DFT results

With r2SCAN, we obtain for Mn₃Fe (space group Pm3̄n) a largest atomic moment of 3.29 μB, a magnetisation of 0.00 T, a size of the spin polarisation at Fermi level of 0.00 % and a lead of parallel spins over the best other order of -233 meV per magnetic atom.
With r2SCAN, we obtain for LiNiRhSb (space group P4/nmm) (remark: the magnetic order is undecided) a largest atomic moment of 0.11 μB, a magnetisation of 0.04 T, a size of the spin polarisation at Fermi level of 6 % and a lead of parallel spins over the best other order of 1 meV per magnetic atom.
Calculations on TlCoTe2 (space group P-3m1) with r2SCAN (remark: the magnetic order is undecided) yield a largest atomic moment of 0.18 μB, a magnetisation of 0.01 T, a size of the spin polarisation at Fermi level of 20 % and a lead of parallel spins over the best other order of 0.0 meV per magnetic atom.
With r2SCAN, we obtain for TiTa6MnFe8Sb8 (space group F-43m) a largest atomic moment of 3.65 μB, a magnetisation of 0.03 T, a size of the spin polarisation at Fermi level of 100 % and a lead of parallel spins over the best other order of 9 meV per magnetic atom.
Calculations on Li₃Mn₃Sn₂ (space group Pn3̄m) with r2SCAN yield a largest atomic moment of 4.06 μB, a magnetisation of 0.35 T, a size of the spin polarisation at Fermi level of 48 % and a lead of parallel spins over the best other order of -55 meV per magnetic atom.
Calculations on La4Tl3 (space group I4/mmm) with r2SCAN (remark: the magnetic order is undecided) yield a largest atomic moment of 0.35 μB, a magnetisation of 0.11 T, a size of the spin polarisation at Fermi level of 5 % and a lead of parallel spins over the best other order of 5 meV per magnetic atom.
With r2SCAN+U, we obtain for Nb₆V₃O₁₁ (space group P3̄m1) a largest atomic moment of 2.14 μB, a magnetisation of 0.00 T and a lead of parallel spins over the best other order of -149 meV per magnetic atom.
Calculations on Mg15CoO16 (space group R-3m) with r2SCAN+U (remark: the magnetic order is undecided) yield a largest atomic moment of 2.62 μB, a magnetisation of 0.12 T and a lead of parallel spins over the best other order of 0.0 meV per magnetic atom.
With r2SCAN, we obtain for TiNbO₂ (space group R3̄m) (remark: the magnetic order is undecided) a largest atomic moment of 0.07 μB, a magnetisation of 0.03 T, a size of the spin polarisation at Fermi level of 21 % and a lead of parallel spins over the best other order of 1 meV per magnetic atom.
With r2SCAN, we obtain for FePd2 (space group I4/mmm) a largest atomic moment of 3.35 μB, a magnetisation of 1.07 T, a size of the spin polarisation at Fermi level of 59 % and a lead of parallel spins over the best other order of 24 meV per magnetic atom.
With r2SCAN, we obtain for Ni2SiO4 (space group Fd-3m) a largest atomic moment of 1.65 μB, a magnetisation of 0.00 T and a lead of parallel spins over the best other order of -4 meV per magnetic atom. In experiments on Ni2SiO4 (Pnma), the ordered moment is 2.03 μB (for Ni, 2 K, neutron powder diffraction).
Calculations on Cu₃Mn₃O₈ (space group P4₃2₁2) with r2SCAN+U yield a largest atomic moment of 2.80 μB, a magnetisation of 0.65 T and a lead of parallel spins over the best other order of -24 meV per magnetic atom.
With r2SCAN+U, we obtain for VO(SO4) (space group C2) a largest atomic moment of 0.73 μB, a magnetisation of 0.15 T and a lead of parallel spins over the best other order of 1 meV per magnetic atom.
With r2SCAN, we obtain for LiCuFeSnS₄ (space group Pm) a largest atomic moment of 3.21 μB, a magnetisation of 0.00 T, a size of the spin polarisation at Fermi level of 0.00 % and a lead of parallel spins over the best other order of -95 meV per magnetic atom.
Calculations on Ta₄V₂C (space group Fd3̄m) with r2SCAN (remark: the magnetic order is undecided) yield a largest atomic moment of 0.64 μB, a magnetisation of 0.00 T, a size of the spin polarisation at Fermi level of 0.00 % and a lead of parallel spins over the best other order of -3 meV per magnetic atom.
With r2SCAN, we obtain for AcNb2O6 (space group P4/mmm) (remark: the magnetic order is undecided) a largest atomic moment of 0.11 μB, a magnetisation of 0.04 T and a size of the spin polarisation at Fermi level of 52 %.